{"formula": "Ta2Ru3Co3", "sg": "Pmmm", "xc": "PET-OMat-S (machine-learned potential)", "Voigt–Reuss–Hill shear modulus [GPa]": 109.3, "polycrystalline Young's modulus (Hill) [GPa]": 284.9, "Voigt-Reuss-Hill Poisson ratio ν_VRH": 0.303, "longitudinal sound velocity v_l (polycrystalline) [km/s]": 5.463, "transverse acoustic velocity v_T in polycrystalline form [km/s]": 2.903, "Debye temperature from elastic constants [K]": 405.9}
{"formula": "Ga₄NAsSb₂", "sg": "R3m", "xc": "DFT-LDA", "density of states N(E) averaged over approximately E_F ± 0.2 eV [states/eV per atom]": 0.203}
{"formula": "Al₃PAs₂", "sg": "P3m1", "case": "sheared by +4.5% between the [112̄0] and [0001] axes", "xc": "SevenNet-0 (machine-learned potential)", "energy difference ΔE with respect to the unstrained lattice [meV/atom]": 4.488, "shear stress τ [GPa]": 1.405}
{"formula": "In₅AlN₃Sb₃", "sg": "Pm", "xc": "GGA-PBE", "average distance from the In site to its first coordination shell [Å]": 2.731}
{"formula": "SnGeSi4", "sg": "Cm", "xc": "MACE-MPA-0 (machine-learned potential)", "min. optical phonon freq. at Γ (imag. as negative) [1/cm]": 39.37}
{"formula": "Li3Bi", "sg": "P63/mmc", "xc": "PET-MAD-S 1.6 (machine-learned potential)", "atomic volume [A^3/atom]": 20.1}
{"formula": "Mg2CdZn3Se6", "sg": "P3m1", "case": "+1% biaxial strain in the (11-20) plane, other dimensions held", "xc": "GGA-PBEsol", "effective mass of electrons [m0]": 0.11}
{"formula": "Al₃P₂As", "sg": "Imm2", "xc": "GGA-PBEsol", "min. optical phonon freq. at Γ (imag. as negative) [1/cm]": 105.9, "ε_∞ (isotropic average)": 8.720}
{"formula": "V₃Mn", "sg": "Cmmm", "xc": "GGA-PBE", "atomic volume [A^3/atom]": 12.6}
{"formula": "hafnium germanate", "sg": "I4₁md", "xc": "r²SCAN", "atomic volume [A^3/atom]": 11.0, "experimental value": "HfGeO4 (I41/a): volume = 10.34 Å³/atom (diffraction)"}
{"formula": "Ga2SeTe2", "sg": "R-3m", "xc": "revPBE+D3", "theoretical band-gap energy [eV]": 0.00, "experimental value": "Ga2SeTe2 (defect zincblende with ordered vacancy planes, F-43m): band gap = 1.22 eV (optical transmission and reflectance)"}
{"formula": "Nb₆CP₅", "sg": "P2/m", "xc": "GGA-PBEsol", "shortest C nearest-neighbour distance [Å]": 2.149, "longest C bond length in the first coordination shell [Å]": 2.237}